Simulation summary

formula & symmetry & system & experimental value & functional & remark & result \\
\hline
Ga$_{6}$Ni$_{2}$Co & P$\bar{3}$m1 & - & - & MACE-MPA-0 (machine-learned potential) & - & G$_{Hill}$ 32.90 GPa; VRH Young's modulus 88.64 GPa; elastic stiffness c11 143.0 GPa; elastic stiffness c12 74.31 GPa; elastic stiffness c13 71.15 GPa; elastic stiffness c33 150.8 GPa \\
GaZr$_{2}$ & P6$_{3}$/mmc & - & - & r2SCAN-L & - & mean density of states in a window of roughly ±0.2 eV centred on E$_{F}$ 0.941 states/eV per atom \\
Tl$_{4}$Ca$_{4}$S$_{4}$Br$_{3}$Cl & R3m & - & - & rev-vdW-DF2 & - & formation enthalpy -1.66 eV/atom \\
ZnBF5 & C2/c & Ag substituting for Zn, 1 in 4 & - & PBEsol & - & theoretical maximum bandgap in the neighbourhood of the Fermi energy 4.060 eV; theoretical energy gap between occupied and unoccupied states 0.694 eV \\
Sn$_{2}$Pd$_{4}$Ca & I4/mcm & (101) surface, slab thickness = 14.5 Å & - & r²SCAN & - & mean density of states in a window of roughly ±0.2 eV centred on E$_{F}$ 0.375 states/eV per atom \\
MoHfN$_{2}$ & P$\bar{6}$m2 & - & - & PET-OMAD-S (machine-learned potential) & - & softest optical mode frequency at q = 0 (negative if unstable) 144.1 1/cm \\
Rh$_{2}$NiO$_{4}$ & I4$_{1}$/amd & bromine incorporated on the oxygen sublattice (BrO), 1/16 substitution & - & r²SCAN & doubtful: the reference from which the result counts may be unsound & substitution energy E$_{sub}$ 1.53 eV \\
Ca3MgIn12 & P4/mmm & neutral Mg-on-Ca antisite (site 1 of 2), 32-atom cell, from the pure elements & - & PET-MAD-S 1.6 (machine-learned potential) & - & energy of formation 1.45 eV \\
cubic CaGeO$_{3}$ perovskite & - & - & CaGeO3 (Pnma): shear modulus = 109.5 GPa (ultrasonic interferometry with synchrotron X-rays) & PBEsol & - & G$_{Hill}$ 126.3 GPa; VRH Young's modulus 310.6 GPa; elastic stiffness c11 342.4 GPa; elastic stiffness c12 115.8 GPa; elastic stiffness c44 135.8 GPa; Poisson's ratio ν$_{H}$ in the Hill approximation 0.230 \\
Co2AgAl4 & R-3m & neutral Ag-on-Co antisite, 28-atom cell & - & r²SCAN & - & mean radial displacement of the defect's first coordination shell (positive outward) 0.130 angstrom; maximum host-atom displacement 0.140 angstrom \\
AgCa$_{2}$NaBr$_{6}$ & R3 & indium incorporated on the calcium sublattice (InCa) (site 1 of 2), 1/6 substitution & - & vdW-DF-C09 & - & cell spin magnetic moment 0.999 Bohr magnetons; maximum spin magnetic moment on a single atom 0.392 Bohr magnetons \\
Ga$_{3}$SiCP$_{2}$N & Pm & - & - & PBEsol & - & Vickers hardness (empirical model) 12.14 GPa; v$_{L}$ (polycrystal) 7.220 km s⁻¹; transverse acoustic velocity v$_{T}$ in polycrystalline form 4.213 km s⁻¹; Debye temperature Θ$_{D}$ from the average sound velocity 565.3 K \\